Simulation summary

Compound  Space group  Theory  Volume [Å³/atom]  observed
MgBeSi2P4  I-4  r²SCAN+rVV10  19  -
delafossite CuFeO2  -  r²SCAN+U+rVV10  11  volume = 11.41 Å³/atom (diffraction)
CrVO4-type InPO4  -  DFT-r2SCAN  12  volume = 11.75 Å³/atom (diffraction)
MgTiN2  R-3m, No. 166  SCAN  10  -